Simulation summary

According to DFT-PBEsol, a (0001) film of aluminum nitride (approx. thickness 15 Å, Ga instead of the outermost Al) has an ionization potential of 4.87 eV. At the DFT-PBEsol level, the (110) surface plane of cubic indium phosphide in F-43m (6.2 Å thin film) shows an ionization potential of 5.21 eV. In the lab, it shows an ionisation energy of 5.69 eV ((110) face, photothreshold). At the DFT-PBE level, the (100) surface plane of lithium tetraselenophosphate in I-42m (6.0 Å thin film) shows an ionization potential of 5.21 eV. At the rev-vdW-DF2 level, a sheet of Hf3TiS8 in P2/m (number of layers: 2) shows an ionization potential of 6.41 eV. According to DFT-PBE, the (11-20) surface plane of MgZnTe2 in P3m1 (8.9 Å thin film) has an ionization potential of 5.60 eV. According to WC, the (11-20) surface plane of CdHgTe2 in R3m (4.6 Å thin film) has an ionization potential of 5.11 eV. At the DFT-PBEsol level, a sheet of BaSnF4 in P4/nmm (2 layers) shows an ionization potential of 5.61 eV. According to DFT-PBEsol, the (10-10) surface plane of B8 magnesium telluride (10.9 Å thin film) has an ionization potential of 5.68 eV. At the DFT-PBEsol level, the (11-20) surface plane of MgCdZn2O4 in P3m1 (6.6 Å thin film) shows an ionization potential of 5.70 eV. According to PBEsol+D3(BJ), the (11-20) surface of CdHgSeTe in P3m1 (6.8 Å film) has an ionization potential of 5.40 eV. At the DFT-r2SCAN level, the (110) surface plane of antifluorite potassium oxide in Fm-3m (11.2 Å thin film) shows an ionization potential of 2.52 eV. According to DFT-HSE06, the (11-20) surface plane of HgZnTe2 in R3m (8.9 Å thin film) has an ionization potential of 5.52 eV. According to DFT-PBE, the (110) surface plane of orthorhombic tridymite (silica) in C222_1 (4.4 Å thin film) has an ionization potential of 8.34 eV. As measured, SiO2 (amorphous) has an ionisation energy of 9.4 eV. According to HSE06@PBE, the (10-10) surface of wurtzite ZnO in P63mc (11.4 Å film) has an ionization potential of 7.35 eV. Experiment gives it an ionisation energy of 7.82 eV ((10-10) face). According to PBE+D3(BJ), a sheet of epsilon-GaTe in P-6m2 (2 layers) (remark: doubtful) has an ionization potential of 4.83 eV. Experimentally, GaTe (C2/m) has an ionisation energy of 4.95 eV. At the DFT-PBEsol level, the (010) surface plane of Ge5STe4 in Cm (4.1 Å thin film) shows an ionization potential of 4.41 eV. At the DFT-PBE level, the (100) surface plane of B3N2As in Imm2 (7.1 Å thin film) shows an ionization potential of 5.64 eV. At the HSE06@PBE level, the (0001) surface plane of corundum-type gallium oxide (9.0 Å thin film) shows an ionization potential of 8.24 eV. At the optB88-vdW level, the (11-20) surface plane of wurtzite magnesium selenide (4.2 Å thin film) shows an ionization potential of 6.53 eV. At the DFT (LDA) level, a sheet of HfZrS4 in P2/m (1 layer) shows an ionization potential of 6.34 eV. At the DFT-PBE level, the (001) surface plane of zinc sulfide in P4_2/mnm (15.2 Å thin film) shows an ionization potential of 6.04 eV. Experimentally, ZnS (phase not stated) has an ionisation energy of 7.5 eV (photothreshold). At the r2SCAN+rVV10 level, the (11-20) surface plane of SrCaO2 in P-6m2 (8.5 Å thin film) shows an ionization potential of 2.48 eV. At the r2SCAN+D3(BJ)-ATM level, the (10-10) surface plane of Cd5MgS5Se in P31m (12.4 Å thin film) shows an ionization potential of 6.37 eV. According to HSE06@PBE, the (11-20) surface of Zn2SSe in R3m (5.8 Å film) has an ionization potential of 6.54 eV.